Simulation summary

O⁺ fragment ion production via e⁻ + MoO(NH2) → Mo(NH2) + O⁺ + 2e⁻ in the gas phase
functional: ωB97M-V//ωB97X-D3(BJ)
remark: not checked against measurements; a structure keeps a stray imaginary mode
0 K thermochemical limit for the reaction: 20.21 eV

diamond cubic Si, defect pair of a cobalt interstitial defect and a substitutional aluminum impurity, charge 0, spin 1, about C3v symmetry, nucleus: Si with 4 Si at 2.35 to 2.36 Å, 4.53 Å from the atom with the most spin, mean of 3 alike
functional: r2SCAN on HSE06 geometries
remark: the isotropic part lacks core polarization
²⁹Si isotropic hyperfine coupling constant: -4.07 MHz
²⁹Si dipolar hyperfine coupling T (A∥ = a_iso + 2T): -0.54 MHz

interstitial H near the interface of SiO2 with the polar 4H-SiC faces, (0001) and (000-1), 1.6 Å into the amorphous SiO2 from interface 1, the Si face, (0001), of 4H-SiC against SiO2, bonded to 1 O at charge +1, bonded to 1 Si at charge -1
functional: HISS
remark: one site in one model; the H stays a proton, with its electrons on the stack's own atoms; its depth differs with its charge; the same calculation in HSE06 missed its lab check
effective correlation energy U for defect charge q = 0: -1.59 eV

4H-SiC, manganese at the silicon position, 4H polytype, charge -2, spin 5/2, on the hexagonal site of Si, about C3v symmetry, nucleus: Mn with 4 C at 2.06 to 2.07 Å, part of the defect and with the most spin
functional: HSE06
remark: transition-metal guests' couplings missed their lab check; the orbital term is left out, and may be large
⁵⁵Mn principal hyperfine coupling constant of smallest magnitude: -76.0 MHz
manganese-55 hyperfine tensor eigenvalue with the second-largest absolute value: -76.0 MHz
largest-magnitude principal value of the ⁵⁵Mn hyperfine tensor: -77.1 MHz
core-polarization (CP) term of the ⁵⁵Mn isotropic HFCC: -208 MHz

an extra Cu atom in amorphous Al2SiO5, charge -1, mean over cells' lowest sites
functional: r2SCAN
remark: this method missed its lab check; a learned potential made the glass
separation of the copper atom from its closest neighbor: 1.99 Å

bare W(110), reaction HfCp(NMe2)3 → Hf(C5H5)(NMe2)2* + NMe2* (HfCp(NMe2)3 = (cyclopentadienyl)tris(dimethylamido)hafnium) at a full inhibitor layer of butanethiol (bound by BuSH → C4H9* + S* + ½ H2; 2.7 per nm²), 1.48 nm² cell, gas at 10 Pa
functional: transition-state theory on r2SCAN+rVV10
remark: not checked against measurements; an unconfirmed saddle; the inhibitors move aside, over an unknown barrier; the product can fall back, so it assumes a further step that takes 1 s; with estimated vibrations
log10 of net reaction events per site per second at 150 °C, disregarding competing reactions: -25.3
log10 of net reaction events per site per second at 250 °C, disregarding competing reactions: -24.3
log10 of net reaction events per site per second at 350 °C, disregarding competing reactions: -23.6

amorphous HfO2 surface with an OH density of 6.7 nm⁻², butyl(dimethylamino)dimethylsilane adsorbed, in-plane cell area 1.19 nm²
functional: r2SCAN+rVV10
remark: crowded by its periodic images; one patch of a glass that a learned potential made
adsorption-induced dipole moment per cell, positive if its positive end points away from the surface: 0.20 e Å
ZPVE contribution to the adsorption energy: 0.10 eV
adsorption entropy from harmonic vibrational frequencies at 250 °C and 1 bar: -236 J/(mol K)

the aqueous cleavage of the Ge-H bond of Ge(SiH3)(OH)2-H (a cluster model of SiGe) by HF2⁻, 3 further explicit waters, etchant at 1 mol/L, associative path
functional: LC-ωPBE-D3(BJ)/SMD//B3LYP-D4
remark: this method missed its lab check
relative Gibbs energy of the pre-reactive complex (25 °C, separated reactants as zero): 23.6 kJ/mol
relative Gibbs energy of TS1 (Ge-F bond forming and H transfer, 25 °C, separated reactants taken as zero): 54.3 kJ/mol
free energy of the adduct intermediate relative to the isolated reactants at 25 °C: 42.3 kJ/mol
Gibbs free energy of TS2 (Ge–H bond cleavage with H transfer) relative to the separated reactants at 25 °C: 118.0 kJ/mol
Gibbs free energy of the product complex relative to the separated reactants at 25 °C: -7.4 kJ/mol

amorphous SiO2 with 4.1 OH per nm², band of the bend of OH bonded to Si (mixed with the antisymmetric Si-O stretch of O bonded to two Si; the 2nd highest in wavenumber of 3 such; one mode per cell) at the reacting site before the step O-H* + O-SiMe2(NMe2)* → (O)2SiMe2* + HNMe2 (earlier: SiMe2(NMe2)2 binds at O-H and loses NMe2 as HNMe2), 1.5 nm² cell
functional: PBEsol
remark: not checked against measurements; one small patch, and a learned potential made the glass; rough, from few k-points
infrared band strength per cell, summed over the two in-plane axes: 67 km/mol

reaction dmpd* → CH3C(CH2)CHC(CH2)CH2* + H* on Ru(10-15), dmpd: 2,4-dimethylpentadienyl
functional: harmonic transition-state theory on rev-vdW-DF2
remark: this method missed its lab check on barriers
log10 of the rate constant of the forward reaction in s⁻¹ at 200 °C: 6.0
log10 of the rate constant of the forward reaction in s⁻¹ at 300 °C: 7.2
log10 of the rate constant of the forward reaction in s⁻¹ at 400 °C: 8.1
log10 of the reverse rate coefficient in s⁻¹ per surface site at 300 °C, for unit coverages of the reacting species: 5.3

cyclo[C(CH2CH3)CH2CH2CH2CH] adsorbed on RuSi(110) (CsCl structure) with mixed Ru/Si termination
functional: r2SCAN+rVV10//rev-vdW-DF2
remark: the same calculation in rev-vdW-DF2 missed its lab check
adsorption energy ΔE_ads (exothermic negative): -1.03 eV
formation energy with CH4(g) and H2(g) as reference states: 5.62 eV

amorphous Al2O3 surface with an OH density of 7.2 nm⁻², reaction WF6 → WF5* + F* at a full inhibitor layer of bis(dimethylamino)dimethylsilane (bound by SiMe2(NMe2)2 + H* → SiC4H12N* + C2H7N; 1.8 per nm²), less one molecule per cell,, cell footprint 1.11 nm², gas pressure set to 10 Pa
functional: transition-state theory on rev-vdW-DF2//r2SCAN+rVV10
remark: not checked against measurements; from a constrained structure, not a true saddle; one patch of a glass that a learned potential made; other bonds change too; the product can fall back, so it assumes a further step that takes 1 s; the slab has a lower form; the top may be a constrained point on the way into the layer; with estimated vibrations
log10 of net reaction events per site per second at 250 °C, disregarding competing reactions: -0.2
log10 of net reaction events per site per second at 400 °C, disregarding competing reactions: -1.4
log10 of net reaction events per site per second at 550 °C, disregarding competing reactions: -3.5

the fcc Ir(111) / 12.1 B atoms per nm² / fcc Ir(111) junction, listed from the bottom up, close-packed rows parallel, the two leads twinned
functional: r2SCAN
remark: this method missed its lab check; an idealized interface
W_sep at the weakest cut: 4.54 J m⁻²

wurtzite-structure ZnO with 25% of its cation sites occupied by Ca, fully relaxed, single Zn36Ca12O48 SQS, single domain
functional: r2SCAN
remark: not checked against measurements
piezoelectric coefficient e33: 1.76 C/m2
piezoelectric coefficient e31: -0.62 C/m2
piezoelectric coefficient e15: -0.43 C/m2
substrate-clamped piezoelectric coefficient (e31,f): -1.91 C/m2

substitutional defect Zn_Ga in an unsupported GaTe sheet one monolayer thick
functional: rev-vdW-DF2
remark: a lower bound, as the guest's own compounds aren't counted; not checked against measurements
neutral defect formation energy under Ga-rich conditions, with μ_Zn referenced to hcp Zn: 0.68 eV
neutral defect formation energy under Te-rich conditions, with μ_Zn referenced to hcp Zn: 0.11 eV

wurtzite-structure AlN with 33.3% of its cation sites occupied by Y, (0001) thin film under +3% biaxial strain, one quasirandom Al32Y16N48 supercell
functional: LDA
remark: the same calculation in HSE06 missed its lab check
theoretical energy band gap (counting any defect levels): 2.40 eV

gaseous TaEt3
functional: ωB97M-V//PBE0-D3(BJ)
remark: a ground state's spin is unsure
energy of the triplet relative to the singlet: 4.6 kJ/mol

H_i in a-In-Ga-O (In:Ga = 1:2), sample #1, 180 atoms
functional: DD-PBE0 + transition-state theory with r2SCAN prefactors
remark: a learned potential made the glass; the activation energy is too high, to judge by measurements; the highest saddle's energy is only estimated
Arrhenius E_a of defect diffusivity D, charge +1, 100–400 °C: 1.46 eV
log10 of the pre-exponential factor of the diffusion coefficient in cm²/s, q = +1, from 100 to 400 °C: -1.1

pristine NiAl (110) facet, Si atom (in H7NSi3; bonded to 2 H and N, and to Ni of the surface) of reacted trisilylamine (split into H7NSi3 (on Al and Ni) and 2 × H (on Ni)), adsorbed at a surface density of 1.08 × 10¹⁴ per cm²
functional: PBEsol ΔSCF on r2SCAN+rVV10 geometries
remark: its lab check passed, but had no case like this; other products may be lower
Fermi-referenced Si 2p3/2 XPS binding energy calibrated to a single measured peak: 100.29 eV

In-Ga-Zn oxide (amorphous, 4:1:1 metal atomic ratio), O atom (bonded to 2 In and 2 Ga; 3.55 Å from the defect) at interstitial H (charge -1; as a hydroxyl; nearest metals Zn at 2.3 Å, In at 2.5 Å, In at 2.6 Å, In at 2.6 Å and In at 2.8 Å)
functional: HSE06 on r2SCAN geometries
remark: such values missed their lab check; a learned potential made the glass; it may ionize in a larger cell; metals trap two of the electrons, and in HSE06 such forms are almost never as stable as charge +1
NQCC C_Q for ¹⁷O: -2.21 MHz

elementary step MoF2* → MoF* + F* on C-covered Mo(110) with 10.7 preadsorbed C atoms per nm², slab cell with a surface area of 1.12 nm²
functional: RPBE//rev-vdW-DF2
remark: this method puts whole depositions too far uphill; the surface itself rearranges; the layer rearranges into a higher form than its reference, and a lower one may exist; the layer rearranges into a lower form than its reference; the layer has a lower arrangement that the search missed; may include a further rebuilding of the surface
energy change of the surface reaction, each species adsorbed on its own: 0.02 eV

the gas-phase reaction SbH2(NMe2) → SbH3 + MeN=CH2
functional: CCSD(T)//PBE0-D3(BJ)
remark: not checked against measurements
298 K reaction enthalpy: 69.7 kJ/mol

cubic Ag2ScAl in Fm-3m, #225
functional: RPBE
lattice parameter a: 6.6787 Å
measured: a = 6.564 Å (diffraction)

cubic Cu in Fm-3m, #225, cleavage along the (210) plane, cleaved between atomic layers spaced 0.80 Å apart
functional: r2SCAN
rigid-body separation energy E_sep at a crack opening of 0.15 Å: 0.099 J m⁻²
rigid-body separation energy E_sep at a crack opening of 0.3 Å: 0.337 J m⁻²
rigid-body separation energy E_sep at a crack opening of 0.45 Å: 0.646 J m⁻²
rigid-body separation energy E_sep at a crack opening of 0.6 Å: 0.983 J m⁻²
rigid-body separation energy E_sep at a crack opening of 0.8 Å: 1.432 J m⁻²
rigid-body separation energy E_sep at a crack opening of 1.05 Å: 1.952 J m⁻²